{"formula": "EtSH adsorbed on hydroxylated bixbyite Y2O3(111), with 3.1 bridging OH per nm²", "case": "coverage 0.52 per nm², reacted: split into C2H5S (on Y) and H (on O), 1 S-H bond opened", "xc": "r²SCAN+rVV10", "remark": "not checked against measurements; other products may be lower", "reactive adsorption energy E_ads vs. gas-phase adsorbate (more negative = stronger binding) [eV]": -2.01}
{"formula": "silver atom replacing platinum in a free-standing 1T-PtSe2 monolayer", "xc": "r²SCAN+rVV10 + SOC", "remark": "such values missed their lab check", "(+1/0) level relative to the valence band maximum [eV]": -0.19, "(+1/0) level's depth below the conduction band minimum [eV]": 1.58, "position of the +1/0 defect transition level relative to E_vac [eV]": -5.94, "(0/−1) level relative to the valence band maximum [eV]": 0.84, "(0/−1) level's depth below the conduction band minimum [eV]": 0.55, "position of the 0/-1 defect transition level relative to E_vac [eV]": -4.91}
{"formula": "monoclinic HfO2(001) hydroxylated to 7.6 bridged OH groups/nm²", "case": "C atom (in C6H18N3Sn; bonded to 3 H and N; C-N 1.47 Å) of the adsorbed product of the step O-H* + Sn(NMe2)4 → O-Sn(NMe2)3* + HNMe2, coverage 0.95 per nm²", "xc": "PBEsol ΔSCF on r²SCAN+rVV10 geometries", "remark": "not checked against measurements; the product may have lower forms", "ΔBE(C 1s) relative to C bound to 3 H and N in TDMASn vapor [eV]": -0.48}
{"formula": "rhombohedral YOF", "sg": "R-3m", "case": "Cu on Y's site", "xc": "DD-RSH-CAM", "remark": "this charge state isn't settled", "distance between Cu and its nearest neighbor F in the +2 charge state [angstrom]": 1.92, "magnitude of the Cu displacement from its lattice site for defect charge +2 [angstrom]": 0.72, "distance between Cu and its nearest neighbor O in the +1 charge state [angstrom]": 1.92, "magnitude of the Cu displacement from its lattice site for defect charge +1 [angstrom]": 0.62, "distance between Cu and its nearest neighbor O in the -1 charge state [angstrom]": 1.93, "magnitude of the Cu displacement from its lattice site for defect charge -1 [angstrom]": 0.82}
{"formula": "sublimation Ga3(C6H14Sb)3(Me)6(s) → Ga3(C6H14Sb)3(Me)6(g) (C6H14Sb has SMILES C[CH](C)[Sb-][CH](C)C)", "case": "molecular crystal, space group P21/c, 4 formula units per primitive cell", "xc": "r²SCAN-D4//rev-vdW-DF2", "remark": "the same calculation in rev-vdW-DF2 missed its lab check on differences between like compounds", "vibrationless sublimation energy Δ_subE at 0 K [kJ mol⁻¹]": 142.7, "approximate solid-to-gas enthalpy change at 298 K (static energy change − 2RT) [kJ mol⁻¹]": 137.7, "static sublimation energy (D4 dispersion term only) [kJ mol⁻¹]": 107.2}
{"formula": "thermal ALD of IrAl on Al/Ir-terminated IrAl(110) from IrCl(CO)3, then Al(CH3)3", "case": "doses: 10 Pa for 2 s then 100 Pa for 10 s, with 5 s purges", "xc": "a mean-field microkinetic model on rev-vdW-DF2 (worse than guessing on published processes)", "remark": "this model missed its lab check; growth from the precursor alone may be false; the model has no sink for the precursor's carbon, so any that stays limits growth; saturation is unsure, as dense layers rebuild the surface; unlimited, CVD-like growth from an endless supply of gas, with solid C favoured", "net growth per cycle (GPC) of Al at 300 °C [atoms/nm²]": 0.96, "net growth per cycle (GPC) of Ir at 300 °C [atoms/nm²]": 0.96}
{"formula": "an O vacancy near the interface of amorphous SiO2 on amorphous InGaZnO4", "case": "2.2 Å into the amorphous InGaZnO4 from interface 1, total charge +1, reaction: H in the O vacancy → the vacancy + H on a nearby anion", "xc": "HSE06 hybrid DFT", "remark": "one path at one site in one model; an end point may not be fully relaxed; may include a change elsewhere in the stack; not checked against measurements", "energy barrier from the initial state to the transition state [eV]": 1.49}
{"formula": "hexagonal AlN", "sg": "P63mc", "case": "wurtzite structure, under a constant hydrostatic pressure of 4 GPa, in tension along [2-1-10], other stresses relaxed, stress and strain counted from the hydrostatic state", "xc": "r2SCAN meta-GGA", "length of the most stretched Al–N bond at 12.5% tensile strain [angstrom]": 1.947, "length of the most stretched Al–N bond at 15% tensile strain [angstrom]": 1.956, "length of the most stretched Al–N bond at 16.2% tensile strain [angstrom]": 1.957}
{"formula": "amorphous SiO2 with 4.1 OH per 100 Å² of surface", "case": "reaction [CH3O3S]* + MoO2Cl2 → Cl* + [CH3O3S]MoO2Cl at a full inhibitor layer of methanesulfonic acid (bound by MeSO3H + OH* → CH3SO3* + H2O; 3.4 per nm²), 1.45 nm² cell, gas at 10 Pa", "xc": "transition-state theory on r²SCAN+rVV10", "remark": "not checked against measurements; an unconfirmed saddle; one patch of a glass that a learned potential made; the slab has a lower form; with estimated vibrations", "base-10 logarithm of the per-site net rate in s⁻¹ at 250 °C, assuming no competing reactions": -10.3, "base-10 logarithm of the per-site net rate in s⁻¹ at 400 °C, assuming no competing reactions": -8.1, "base-10 logarithm of the per-site net rate in s⁻¹ at 550 °C, assuming no competing reactions": -6.6}
{"formula": "β-Ga2O3", "sg": "C2/m", "case": "Li substitutional on Ga (Li_Ga), on the 4i site with 4 O neighbours at a mean 1.85 Å", "xc": "DD-RSH-CAM", "remark": "this charge state isn't settled", "distance between Li and its nearest neighbor O in the +4 charge state [angstrom]": 1.83, "magnitude of the Li displacement from its lattice site for defect charge +4 [angstrom]": 1.35, "distance between Li and its nearest neighbor O in the +3 charge state [angstrom]": 1.74, "magnitude of the Li displacement from its lattice site for defect charge +3 [angstrom]": 1.33, "distance between Li and its nearest neighbor O in the +1 charge state [angstrom]": 1.82, "magnitude of the Li displacement from its lattice site for defect charge +1 [angstrom]": 0.21}
{"formula": "gas-phase dissociative electron attachment e⁻ + Ir(MeCp)(C2H4)2 → Ir(C2H4)2⁻ + MeCp", "xc": "B2GP-PLYP-D3(BJ)//ωB97X-D3(BJ)", "remark": "not checked against measurements", "thermochemical threshold at 0 K [eV]": 3.11}
{"formula": "V_O+2H complex in a-InGaZnO (In:Ga:Zn = 1:1:4)", "case": "Fermi level at the conduction band minimum, against ½O2 and ½H2", "xc": "HISS", "remark": "a learned potential made the glass; not checked against measurements", "standard deviation of the defect formation energy across sites (q = +2) [eV]": 0.35, "standard deviation of the defect formation energy across sites (q = 0) [eV]": 0.45}
{"formula": "GaN (P63mc) with Zn on 1.39% of the Ga sites (6.1×10²⁰ cm⁻³)", "case": "periodic array of neutral dopants, at the undoped r2SCAN lattice, no spin-orbit coupling", "xc": "r2SCAN meta-GGA", "remark": "not checked against measurements", "depth of E_F below the valence-band edge for rigid undoped-host bands with the same hole count [eV]": 0.103, "density of states at E_F with the host bands unperturbed and E_F shifted to give the same hole concentration [per eV per cm³]": 9.5e+21}
{"formula": "Si-I", "case": "vanadium at an interstitial site, charge +2, spin 3/2, about Td symmetry, nucleus: Si with 4 Si at 2.35 to 2.36 Å, 5.96 Å from the atom with the most spin, mean of 12 alike", "xc": "PBEsol on HSE06 geometries", "atomic spin population (Voronoi partitioning) [electrons]": 0.007}
{"formula": "cubic LiPd2Sn", "sg": "Fm-3m", "xc": "r2SCAN meta-GGA", "remark": "not checked against measurements; the lattice has imaginary phonons at 295 K in one or more functionals", "squared free-carrier (Drude) plasma energy [eV²]": 58.1}
{"formula": "uncovered (111) face of rhodium", "case": "Si atom (in H3NSi3; bonded to H and N, and to 3 Rh of the surface; one of 3 alike) of reacted trisilylamine (split into H3NSi3 (on Rh) and 6 × H (on Rh)), coverage 1.01 per nm²", "xc": "RPBE ΔSCF on r²SCAN+rVV10 geometries", "remark": "its lab check passed, but had no case like this; other products may be lower", "Si 2p3/2 XPS peak position on a Fermi-referenced binding-energy scale calibrated with one measured line [eV]": 99.68}
{"formula": "reaction CFI3⁺(g, rearranged) → CI3⁺(g) + F(g)", "xc": "ωB97M-V//ωB97X-D3(BJ)", "remark": "not checked against measurements", "0 K dissociation energy [eV]": 2.60}
{"formula": "β-ZrSi", "sg": "Cmcm", "xc": "r²SCAN + SOC + Boltzmann transport", "remark": "the same calculation in r2SCAN missed its lab check", "phonon-limited electrical resistivity along a at 373 K [μΩ-cm]": 19.7, "electron-phonon resistivity at 373 K along [010] [μΩ-cm]": 19.0, "phonon-limited electrical resistivity along c at 373 K [μΩ-cm]": 14.9, "direction-averaged phonon-limited resistivity at 373 K [μΩ-cm]": 17.6}
{"formula": "amorphous InGaZnO4", "case": "O atom (neighbours Ga at 1.86 Å (which has 4 O), Zn at 1.91 Å (4 O), Ga at 1.93 Å (5 O); 2.43 Å from the defect) at interstitial H (charge 0; as H on metal; nearest metals Zn at 1.8 Å, Zn at 2.4 Å, Ga at 2.4 Å, In at 2.5 Å and In at 2.9 Å)", "xc": "HSE06 on r²SCAN geometries", "remark": "a learned potential made the glass; this form is never the stable one in HSE06", "local s spin magnetization inside the PAW sphere [electrons]": 0.004, "n_p↑ − n_p↓ within the atomic PAW sphere [electrons]": 0.079}
{"formula": "2H-WSe2", "sg": "P63/mmc", "case": "Au on W's site", "xc": "DD-RSH-CAM", "remark": "spin-orbit coupling matters here, and is left out; less sure for a partly filled d or f shell; a charge may not be stable", "(−1/−2) level relative to the valence band maximum [eV]": 1.27, "(−1/−2) level's depth below the conduction band minimum [eV]": 0.24}
{"formula": "Zn2SnO4", "sg": "P4122", "case": "Bi on Sn's site, with the pure elements as reservoirs", "xc": "r²SCAN with HSE06 band edges", "remark": "not checked against measurements", "formation energy with the Fermi level at midgap [eV]": 2.50, "thermodynamically stable charge state at E_F = E_VBM + E_g/2 [e]": 1}
{"formula": "orthorhombic ZrO2", "sg": "Pca21", "case": "Ag at an interstitial site (Ag_i)", "xc": "r2SCAN meta-GGA", "remark": "this charge state isn't settled", "distance between Ag and its nearest neighbor O in the -3 charge state [angstrom]": 2.22}
{"formula": "cubic Mo3Al", "sg": "Pm-3n", "case": "(210) slab, outer planes as cut: Al/Mo/AlMo4/Mo at depths of 0.0/0.6/1.1/1.7 Å", "xc": "r²SCAN+rVV10//rev-vdW-DF2", "remark": "not checked against measurements", "γ_surf (at mid-range chemical potentials) [J/m2]": 3.17}
{"formula": "PtCl2(CO)2 dissociation into PtCl2(CO) and CO on the Si-terminated (011) surface of PtSi (lattice axes b < a < c)", "xc": "optB88-vdW//rev-vdW-DF2", "remark": "the same calculation in rev-vdW-DF2 missed its lab check; it probably has a faster way to split; only an estimate, as no saddle converged", "transition-state level on the energy profile, with the gas-phase reactant as zero [eV]": -1.72}
{"formula": "hexagonal NbAu2", "sg": "P6/mmm", "xc": "RPBE", "remark": "the lattice has imaginary phonons at 295 K in one or more functionals", "cell parameter a [angstrom]": 4.7214, "lattice constant c [angstrom]": 2.7819, "measured": "a = 4.61, c = 2.72 Å (diffraction)"}
{"formula": "hydroxylated α-Al2O3(0001) termination with 15.3 μ-OH/nm²", "case": "Zn atom (in C2H5Zn; bonded to C, and to 3 O of the surface) of the adsorbed product of the step O-H* + ZnEt2 → O-ZnEt* + C2H6, coverage 0.73 per nm²", "xc": "HSE06 ΔSCF on r²SCAN+rVV10 geometries", "remark": "not checked against measurements; the product may have lower forms", "core-level Zn 2p3/2 binding-energy shift (relative to Zn bonded to 2 C in gaseous ZnEt2) [eV]": -2.76}
{"formula": "amorphous HfO2 between TiN(001) electrodes with 5.2 more O per nm²", "case": "O atom (bonded to 1 Mg at 1.91 Å and 2 Hf at 2.00 to 2.04 Å; bonded to the added Mg; 4.2 Å into the amorphous HfO2 from the electrode's outer plane) at Mg on Hf's site (3.1 Å into the amorphous HfO2 from the electrode's outer plane) in a stack", "xc": "PBEsol ΔSCF on r²SCAN geometries", "remark": "atoms' shifts narrowly missed their lab check; one small model of the interface; the stack has a lower, rebuilt form", "ΔBE (O 1s, same atom, with defect minus without) [eV]": -0.44, "initial-state component of the O 1s CLS vs. the same atom in the defect-free cell [eV]": -0.62, "final-state term of ΔE_B(O 1s) relative to the same atom in the defect-free model [eV]": 0.18}
{"formula": "reaction Ir(acac)3* → Ir(CH3C(O)CC(CH3)O)(acac)2* + H* on Ir(111) precovered with 3.7 NH per nm²", "case": "1.61 nm² cell, acac: acetylacetonate", "xc": "optB88-vdW//rev-vdW-DF2", "remark": "the same calculation in rev-vdW-DF2 missed its lab check on clean surfaces' barriers; the layer rearranges into a higher form than its reference, and a lower one may exist; the search may have missed a lower arrangement of the layer; it binds differently on the clean surface", "transition-state energy relative to that on the clean surface, both referenced to the gas phase [eV]": 1.10}
{"formula": "D022 TaPd3", "sg": "I4/mmm", "case": "r2SCAN structure", "xc": "PBEsol + Boltzmann transport with a constant mean free path", "remark": "not checked against measurements", "transverse ordinary magnetoresistance Δρ/ρ_0 (three-axis mean, B × mean free path = 100 T·nm) [%]": 0.26, "transverse ordinary magnetoresistance Δρ/ρ_0 (three-axis mean, B × mean free path = 1000 T·nm) [%]": 15, "ordinary (orbital) longitudinal magnetoresistance averaged over three axes at a field–mean-free-path product of 100 T nm [%]": 0.19, "ordinary (orbital) longitudinal magnetoresistance averaged over three axes at a field–mean-free-path product of 1000 T nm [%]": 13}
{"formula": "hexagonal TaN", "sg": "P-62m", "case": "fluorine trapped by the nitrogen vacancy", "xc": "RPBE on rescaled r²SCAN geometries", "remark": "not checked against measurements", "log10 of the vacancy concentration per host atom required to trap 50% of the F at 100 °C": -4.7, "log10 of the vacancy concentration per host atom required to trap 50% of the F at 400 °C": -3.1, "log10 of the vacancy concentration per host atom required to trap 50% of the F at 800 °C": -2.4}
{"formula": "gaseous HfCl2(NEt2)", "case": "name: dichloro(diethylamido)hafnium", "xc": "ωB97X-D3(BJ)", "zero point energy (ZPE) [eV]": 3.850}
{"formula": "second intermediate in the aqueous cleavage of the Si-O bond of Si(OH)2F-OSiH3 (a cluster model of SiO2) by acid hydrolysis with H3O⁺", "case": "4 further explicit waters, etchant at 1 mol/L, associative path; at this point: adduct", "xc": "B3LYP-D4/C-PCM", "d(Si–O) for the bond to the leaving group [angstrom]": 1.662}